Q: What does RPBE give for rock-salt yttrium monotelluride (compare: structure)?
A: The RPBE equilibrium volume is 30.15 A^3/atom and the E_form (GGA-RPBE) is -1.266 eV per atom.
As measured, it has a volume of 28.57 Å³/atom (diffraction).

Q: What does RPBE give for cubic magnesium dioxide (compare: mixture)?
A: The RPBE equilibrium volume is 10.15 A^3/atom and the E_form (GGA-RPBE) is -1.507 eV per atom.
When MgO2 (Pa-3) is measured, the formation enthalpy is -148.9 kcal/mol (298 K).